Computed values

At the DFT-r2SCAN level, YbZnPb (P63mc) shows a cell volume per atom of 24.1 Å³/atom.
According to DFT-r2SCAN, KEuSiS4 (P21) has a cell volume per atom of 25.9 Å³/atom. Experiment gives KEuSiS4 (P21) a volume of 24.64 Å³/atom (170 K, diffraction).
According to r2SCAN+rVV10, chalcopyrite LiGaTe2 (I-42d) has a cell volume per atom of 29.5 Å³/atom.
According to DFT-r2SCAN, KLi3PbO4 (P-1) has a cell volume per atom of 12.3 Å³/atom. In experiments on it, the volume is 12.34 Å³/atom (diffraction).
According to r2SCAN+rVV10, Ba3AlP3 (Cmce) has a cell volume per atom of 30.2 Å³/atom. In the lab, it shows a volume of 30.23 Å³/atom (200 K, diffraction).
At the DFT-r2SCAN level, ErAgS2 (I41md) shows a cell volume per atom of 21.5 Å³/atom.
At the DFT-r2SCAN level, Ho3CuSiS7 (P63) shows a cell volume per atom of 19.8 Å³/atom.
At the r2SCAN+U level, Bi2Fe2O7 (Fd-3m) shows a cell volume per atom of 12.2 Å³/atom.
At the DFT-r2SCAN level, cubic NiSe2 shows a cell volume per atom of 18.3 Å³/atom. As measured, it has a volume of 17.67 Å³/atom (diffraction).
According to DFT-r2SCAN, Zr(SO4)2 (Pnma) has a cell volume per atom of 11.8 Å³/atom. Experiment gives Zr(SO4)2 (Pnma) a volume of 11.60 Å³/atom (diffraction).
At the DFT-r2SCAN level, K3Tb(PO4)2 (P21/m) shows a cell volume per atom of 13.9 Å³/atom. In the lab, K3Tb(PO4)2 (P21/m) shows a volume of 14.01 Å³/atom (293 K, diffraction).
At the DFT-r2SCAN level, ordered Sr0.5Ca0.5O (P4/mmm) shows a cell volume per atom of 15.6 Å³/atom.